DFT results

r²SCAN run on NiFrBr₃ in P6₃/mmc, #194 finished: lattice constant a = 7.684 Å, length of lattice vector c = 6.288 Å
r²SCAN run on Au₄Ta in I4/mmm, #139 finished: lattice constant a = 2.928 Å, length of lattice vector c = 20.39 Å
r²SCAN run on Cu₃Pt₂ in P4/mmm, #123, point defect Fe(Cu) (site 2 of 4), 8.33% Fe substitution finished: lattice constant a = 2.772 Å, length of lattice vector c = 17.05 Å, relative change in mean atomic volume = 0.401 %
r²SCAN run on Sn₃GaLa₄ in Pmm2, #25, point defect Zn(Sn) (site 2 of 3), 1 of 12 replaced finished: lattice constant a = 4.408 Å, b = 4.785 Å, length of lattice vector c = 11.84 Å, average nearest-neighbor distance at the 2-coordinate dopant site = 2.714 Å, relative change in mean atomic volume = -0.658 %
r²SCAN run on TaCs₂SBr₅ in I4mm, #107, point defect I(Br) (site 2 of 2), 1 of 20 replaced finished: lattice constant a = 7.574 Å, length of lattice vector c = 11.18 Å, average distance from the impurity site to its closest neighbour = 2.810 Å, relative change in mean atomic volume = 1.293 %
r²SCAN run on ferroelectric RDP finished: lattice constant a = 10.73 Å, b = 10.89 Å, length of lattice vector c = 7.284 Å [measured: a = 10.672, b = 10.8, c = 7.242 Å (diffraction, on the paper's own axes)]
HSE run on orthorhombic silver indium diselenide finished: lattice constant a = 7.391 Å, b = 8.686 Å, length of lattice vector c = 7.054 Å, ρ_calc = 5.583 g cm⁻³, average nearest-neighbor distance = 2.614 Å, mean interatomic distance between selenium and its 4 nearest neighbouring atoms = 2.640 Å [measured: AgInSe2 (chalcopyrite, I-42d): density = 5.81 g/cm³ (X-ray)]
r²SCAN run on Cu₇Co₇Ru₂ in P3m1, #156, point defect Fe(Co) (site 6 of 7), 14.3% Fe substitution finished: lattice constant a = 2.551 Å, length of lattice vector c = 33.15 Å, average nearest-neighbor distance at the 12-coordinate dopant site = 2.564 Å, relative change in mean atomic volume = 0.583 %
GGA-PBEsol run on Ir₃Cr in Pm3̄m, #221, point defect Co(Ir), 1 of 24 replaced finished: lattice constant a = 3.766 Å, average nearest-neighbor distance at the 12-coordinate dopant site = 2.636 Å, relative change in mean atomic volume = -0.837 %
r²SCAN run on AgLuTe₂ in P3̄m1, #164, point defect Se(Te), 1 of 18 replaced finished: lattice constant a = 4.293 Å, length of lattice vector c = 6.973 Å, average nearest-neighbor distance at the 6-coordinate dopant site = 2.964 Å, relative change in mean atomic volume = -0.874 %
r²SCAN run on MoTa₆C₇ in C2/m, #12 finished: lattice constant a = 10.45 Å, b = 3.137 Å, length of lattice vector c = 9.450 Å
HSE run on H-type lanthanum disilicate, point defect In(La) (site 1 of 4), 1 of 8 replaced finished: lattice constant a = 6.767 Å, b = 6.892 Å, length of lattice vector c = 12.55 Å, average nearest-neighbor distance at the 9-coordinate dopant site = 2.608 Å, relative change in mean atomic volume = -0.903 %
r²SCAN run on Sc8SiAs3Te4 in R-3m, Cl substituting for Te (site 1 of 2), 1 in 8 finished: lattice constant a = 7.944 Å, length of lattice vector c = 20.03 Å, average nearest-neighbor distance at the 6-coordinate dopant site = 3.043 Å, relative change in mean atomic volume = -0.717 %
r²SCAN run on Sn₄Ga₂In₅ in C2/m, #12, point defect Pb(Sn) (8-fold site), 1 of 12 replaced finished: lattice constant a = 20.76 Å, b = 3.205 Å, length of lattice vector c = 8.845 Å, average nearest-neighbor distance at the 8-coordinate dopant site = 3.255 Å, relative change in mean atomic volume = 0.522 %
GGA-PBEsol run on SnMn₃ in P6₃/mmc, #194, point defect Cd(Sn), 1 of 6 replaced finished: lattice constant a = 5.367 Å, length of lattice vector c = 4.236 Å, average nearest-neighbor distance at the 12-coordinate dopant site = 2.703 Å, relative change in mean atomic volume = -0.253 %
GGA-PBEsol run on niobium indium carbide MAX phase in P6₃/mmc, #194, point defect Al(In), 1 of 8 replaced finished: lattice constant a = 3.157 Å, length of lattice vector c = 14.25 Å, average nearest-neighbor distance at the 12-coordinate dopant site = 3.062 Å, relative change in mean atomic volume = -0.856 %